According to HSE06, L12 Pt3Ag (-0.8% uniaxial strain along [001]) has a min. optical phonon freq. at Γ (imag. as negative) of 123.4 cm⁻¹.
According to LDA, Sn5PbTe6 (P-31m) (remark: doubtful: it includes the strain energy of another functional's geometry) has an E_f of -0.20 eV per atom.
According to PBEsol, ordered Mg0.5Zn0.5O (P-6m2) has an atomic volume of 11.2 Å^3/atom.
According to LDA, BaPbWO6 (P312) (remark: doubtful: it includes the strain energy of another functional's geometry) has an E_f of -2.27 eV per atom.
According to PBEsol, Na2InGaSe4 (I-42m) has a hole effective mass (harmonic mean over directions) of 1.138 m_e, a Voigt–Reuss–Hill shear modulus of 5.18 GPa, a VRH Young's modulus of 14.80 GPa, a stiffness matrix element C11 of 40.11 GPa and a stiffness matrix element C12 of 36.75 GPa.
At the r²SCAN level, BaBeSiO4 (Cm) (remark: without LO-TO splitting) shows a highest phonon wavenumber at q = 0 (without LO–TO splitting) of 977 cm⁻¹.
According to r²SCAN, ordered Sc0.25Al0.75N (P3m1) (-2% biaxial strain in the (0001) plane) has a perpendicular strain ε⊥ along the (0001) normal of 1.376 %.
At the optB86b-vdW level, Pb3SnS4 (Amm2) (+0.8% biaxial strain in the (001) plane) shows an atomic volume of 25.5 Å^3/atom.
At the r²SCAN level, BaZn2SiSn (I4mm) shows an E_f of -0.37 eV per atom.
At the PET-OMat-S (machine-learned potential) level, AuCuSb (F-43m) (remark: without LO-TO splitting) shows a highest phonon wavenumber at q = 0 (without LO–TO splitting) of 138 cm⁻¹.
At the r²SCAN level, Mg3CdTe4 (P-43m) shows an average electronic part of the relative permittivity of 5.484, a long-wavelength index of refraction (isotropic average) of 2.342 and a Δn (ne − no) of 0.000.
According to r2SCAN+SOC, ZrCdAg2 (I-4m2) has a N(E) within ~0.2 eV of EF of 0.403 states/eV per atom and an average Fermi velocity of 5.034 10⁵ m/s.
At the PET-MAD-S 1.6 (machine-learned potential) level, Rb2ZrBr6 (Fm-3m) shows an E_f of -1.99 eV per atom.
At the PBEsol level, B2NP (P-4m2) (remark: doubtful) shows a static dielectric constant κ of 10.5.
According to r²SCAN, Ta2GaB (R3m) has an atomic volume of 14.9 Å^3/atom.
At the r²SCAN level, ordered Al0.5Ga0.5NbO4 (Cm) shows a static dielectric constant κ of 13.7.
According to r²SCAN, CuNiGaAl (P4mm) has an atomic volume of 12.4 Å^3/atom.
According to Stillinger-Weber (force field), CdZn3Se2Te2 (Cm) (+2.4% biaxial strain in the (001) plane) has an energy relative to the unstrained structure of 9.528 meV per atom and an average in-plane stress (tensile positive) of 2.321 GPa.
At the PBEsol level, ordered CdI1.5Cl1.5 (C2) (+2% biaxial strain in the (001) plane) shows a longest Cl–neighbour distance in the first coordination sphere of 2.559 Å and a perpendicular strain ε⊥ along the (001) normal of -1.348 %.
At the PBEsol level, Ge2N2O (Cmc2_1) shows an E_f of -0.62 eV per atom.
In the lab, TaPt3 (Pmmn) shows a volume of 15.39 Å³/atom (diffraction). At the PBEsol level, D022 TaPt3 shows an atomic volume of 15.4 Å^3/atom.
According to r²SCAN, ordered InTe0.5S0.5 (Pmn2_1) has a longest S–neighbour distance in the first coordination sphere of 2.605 Å.
At the r²SCAN level, TaF4 (Fmmm) shows a N(E) within ~0.4 eV of EF of 0.459 states/eV per atom.
According to PBEsol, ordered Cu2Sn0.5Si0.5S3 (Cm) (remark: doubtful: the gap is so narrow that the bands may be inverted) has a hole effective mass (harmonic mean over directions) of 0.835 m_e.